Computed values

crystal & space group & case & functional & remark & result & expt. \\
\hline
Mg₂Cd₂SSe₃ & P3m1 & -1% equibiaxial strain in (112̄0) & PET-MAD-S 1.6+D3(BJ) (machine-learned potential) & - & volume 26 Å³ per atom & - \\
Ga4Al3Sb7 & R3m & - & PET-OMAD-S (machine-learned potential) & - & formation energy -0.1 eV per atom & - \\
Ga5In3As8 & P3m1 & - & r2SCAN+rVV10 & - & formation energy -0.4 eV per atom & - \\
NaLi₂AcP₂ & P3̄m1 & - & MACE-MPA-0 (machine-learned potential) & without LO-TO splitting & highest zone-center phonon 357 cm⁻¹ & - \\
LaAgCdAs₂ & P3m1 & - & optB88-vdW & - & electron effective mass 0.06 electron masses & - \\
Rh₃Al₅ & P6̄m2 & - & DFT (PBEsol) & - & volume 15 Å³ per atom & - \\
PtMn & Pm-3m & - & hybrid DFT (HSE06) & not the ground state & computed band gap 0.0 eV & PtMn (P4/mmm): band gap = 0 eV (metallic, no gap) \\
ScAg₄Al & F4̄3m & in the unit cell of ScCu₄Al & DFT (r2SCAN) & - & mean distance to the nearest neighbour 2.575 Å; mean distance from the Ag site to its 6 nearest neighbours 2.437 Å & - \\